Computed values

[r2SCAN] famatinite Cu3SbS4: volume = 19.4 Å³/atom [experiment: volume 19.55 Å³/atom (diffraction)]
[r2SCAN] TiInN2 [P4/mmm], 1 + 1 superlattice: volume = 11.2 Å³/atom
[PBEsol] AlB2-type niobium diboride [P6/mmm]: volume = 9.1 Å³/atom
[PBEsol] Sc2GaN3 [I4/mmm]: volume = 10.7 Å³/atom